First-principles data

Experiment gives OsO2 (P42/mnm) a volume of 10.75 Å³/atom (diffraction) and a formation enthalpy of -294.7 kJ/mol (298 K, Kubaschewski thermochemical tables).
Task: estimate the DFT (LDA) result for OsO2 (I4/m) (compare: structure).
Answer: volume in LDA 11.07 Å³ per atom and formation energy in LDA -1.145 eV per atom